{"compound": "Zn2Hg3Mg2Te7", "space_group": "R3m, No. 160", "system": "(10-10) biaxial strain, ε = -2.25%", "method": "r2SCAN", "volume [Å³/atom]": 32.2}
{"compound": "NaO2I", "space_group": "C2/c, No. 15", "method": "r2SCAN", "calculated direct band gap [eV]": 1.115}
{"compound": "GaAlIn2S4", "space_group": "P1, No. 1", "method": "PBEsol", "energy per atom referenced to the C2-ordered phase with 100% unlike pairs [meV/atom]": -0.635}
{"compound": "CdSrCs2Sb2", "space_group": "P-4m2, No. 115", "method": "PET-OMAD-S (machine-learned potential)", "elastic modulus C44 [GPa]": 6.71, "ν_VRH": 0.283, "aggregate compressional wave velocity VP [km/s]": 2.463, "polycrystalline shear wave velocity [km/s]": 1.355, "θD from the mean sound velocity [K]": 131.8}
{"compound": "BaCuIn", "space_group": "C2/m", "method": "WC", "remark": "doubtful: it includes the strain energy of another functional's geometry", "ΔEf [eV/atom]": -0.21}
{"compound": "Sn3AlY12", "space_group": "P4/mmm, No. 123", "method": "PBEsol", "volume [Å³/atom]": 26.6}
{"compound": "Sb2Te3", "space_group": "P-3m1", "system": "+1% uniaxial strain along [1-100]", "method": "rev-vdW-DF2", "volume [Å³/atom]": 33.6, "measured": "unstrained Sb2Te3 (R-3m): volume = 31.24 Å³/atom (diffraction)"}
{"compound": "Al3Rh4W", "space_group": "I4/mmm, No. 139", "method": "PBEsol", "DOS within ~0.2 eV of EF [states/eV per atom]": 0.877}